First-principles data

HISS gives CrCoNi2 (space group P4/mmm) (on the lattice of CrCoPt2) (remark: doubtful: it relaxed to a cell whose proportions differ from the given one's by over 8%) a lowest optical phonon at the zone centre (negative if imaginary) of 130.1 cm⁻¹.
hybrid DFT (HSE06) gives rhombohedral bismuth ferrite (space group R3c, No. 161) (-2% (101̄0) biaxial strain) (remark: without LO-TO splitting) a highest zone-center phonon of 685 cm⁻¹. In experiments on unstrained BiFeO3 (R3c), the highest zone-centre phonon is 598.84 cm⁻¹ (E mode, highest Raman-active mode).
PET-OMat-S (machine-learned potential) gives MgCdHg3S5 (space group R3m) a bulk modulus of 51 GPa.
DFT-PBEsol predicts that orthorhombic lanthanum indium sulfide LaInS₂ (space group Amm2, No. 38) has a formation energy of -1.48 eV per atom.
hybrid DFT (HSE06) gives rhombohedral lanthanum scandate (space group R3̄, No. 148) (constrained to the LaYO₃ lattice) a calculated smallest direct gap of 5.538 eV. Measurements on unstrained LaScO3 (Pnma) find a band gap of 6.0 eV (onset of optical conductivity).
MACE-MPA-0 (machine-learned potential) gives hexagonal sodium lithium telluride NaLiTe (space group P6̄2m, No. 189) a shear modulus (Hill average) of 18.28 GPa, a Young's modulus (Hill average) of 43.99 GPa, an elastic constant C11 of 50.00 GPa, an elastic constant C12 of 12.05 GPa, an elastic constant C13 of 11.93 GPa and an elastic constant C33 of 50.71 GPa.
GW (G0W0 from r2SCAN) predicts that trigonal magnesium beryllium phosphide MgBe₂P₂ (space group P3̄m1, No. 164) has a calculated band gap of 1.65 eV.
r2SCAN+SOC gives YMgLa2 (space group Fm-3m) a density of states within about 0.2 eV of the Fermi level of 1.164 states/eV per atom and a mean Fermi velocity of 3.214 10⁵ m/s.
evGW0@r2SCAN predicts that Pb5S2Se3 (space group I4/mmm) has a calculated smallest direct gap of 0.702 eV.
DFT-PBEsol predicts that cubic strontium tin fluoride SrSnF₆ (space group Fm3̄m, No. 225) has a shear modulus (Hill average) of 18.79 GPa, a Young's modulus (Hill average) of 50.69 GPa, an elastic constant C11 of 140.2 GPa, an elastic constant C12 of 13.80 GPa and an elastic constant C44 of 5.66 GPa.
GFN1-xTB (tight binding) predicts that rhombohedral ZrSi₅C₆ (space group R3, No. 146) has a shear modulus (Hill average) of 85.16 GPa, a Young's modulus (Hill average) of 221.4 GPa, an elastic constant C11 of 309.6 GPa, an elastic constant C12 of 137.4 GPa and an elastic constant C13 of 109.2 GPa.
DFT (r2SCAN) gives BiGaO3 (space group Pcca) (+2.4% uniaxial strain along [001], other dimensions held) (remark: without LO-TO splitting) a highest zone-center phonon of 731 cm⁻¹.